Computed values

When CaMgSi in Pnma ((001) in-plane biaxial strain of -2.25%) is calculated with HSE06 (remark: doubtful: the step to a band edge, which was taken from another method's bands, may not hold here), the calculated band gap is 0.2 eV. In experiments on unstrained CaMgSi (Pnma), the band gap is 0.26 eV (photoemission).

When Al3PAs2 in I-4m2 is calculated with PET-OMat-S (machine-learned potential), the lowest optical phonon at the zone centre (negative if imaginary) is 90.56 cm⁻¹.

When cubic perovskite BaZrO3 ((001) in-plane biaxial strain of -1.5%) is calculated with LDA, the density is 6.519 g/cm³, the mean distance to the nearest neighbour is 2.229 Å, the shortest distance from Zr to its first shell of neighbours is 2.049 Å, the longest distance from Zr to its first shell of neighbours is 2.097 Å and the strain normal to the (001) plane is 0.790 %. Experiment gives unstrained BaZrO3 (cubic, Pm-3m) a density of 6.26 g/cm³ (theoretical (X-ray) density).

When WMo3S8 in Cm (under uniaxial strain of +2% in the [010] direction, other dimensions fixed) is calculated with HSE06@PBE, the calculated smallest direct gap is 1.802 eV.